Computed values

According to HSE06, post-titanite CaGe2O5 has a computed least direct gap of 4.88 eV.
At the r²SCAN+rVV10 level, MgLiCl3 (space group Imm2, #44) shows a computed least direct gap of 6.19 eV.
At the HSE06 level, ZnSrGeO4 (space group I-4, #82) shows a computed least direct gap of 4.77 eV, a density of 4.71 g/cm³ and an energy above competing phases of 62 meV/atom.
According to HSE06, VBeLiO4 (space group Cmcm, #63) has a computed least direct gap of 4.59 eV.
According to HSE06, Si2OCl2 (space group C2/m, #12) has a computed least direct gap of 1.75 eV.
At the HSE06 level, KIBrCl (space group C2/m, #12) shows a computed least direct gap of 2.74 eV.
According to HSE06, TaInSr2O6 (space group I4/m, #87) has a computed least direct gap of 5.95 eV, a computed band gap with spin-orbit coupling of 5.92 eV, a density of 7.03 g/cm³ and an energy above competing phases of 8 meV/atom. When TaInSr2O6 (P21/c) is measured, the band gap is 3.84 eV (powder, diffuse reflectance).
According to r²SCAN+rVV10, BiCa2TlS4 (space group Cmmm, #65) has a computed least direct gap of 0.60 eV.
According to HSE06, ilmenite-type calcium stannate has a computed least direct gap of 5.13 eV, a density of 5.15 g/cm³ and an energy above competing phases of -10 meV/atom. In experiments on CaSnO3 (perovskite type, Pnma), the density is 5.572 g/cm³ (X-ray cell volume).
At the HSE06 level, ZnSe2O4 (space group P21/c) shows a computed least direct gap of 2.25 eV.
At the r²SCAN+rVV10 level, CsAsH2 (space group Amm2, #38) shows a computed least direct gap of 1.97 eV.
According to HSE06, CaNaP (space group P-62m, #189) has a computed least direct gap of 2.06 eV.
According to HSE06, ZnCrO4 (zinc chromate) (space group Cmcm, #63) has a computed least direct gap of 3.34 eV.
According to HSE06, CdZrO3 (cadmium zirconate) (space group R3c, #161) has a computed least direct gap of 4.22 eV.
According to r²SCAN, ScSbO4 (space group Cmmm, #65) has a computed least direct gap of 2.35 eV.
According to HSE06, K4SeS (space group R-3m, #166) has a computed least direct gap of 3.11 eV.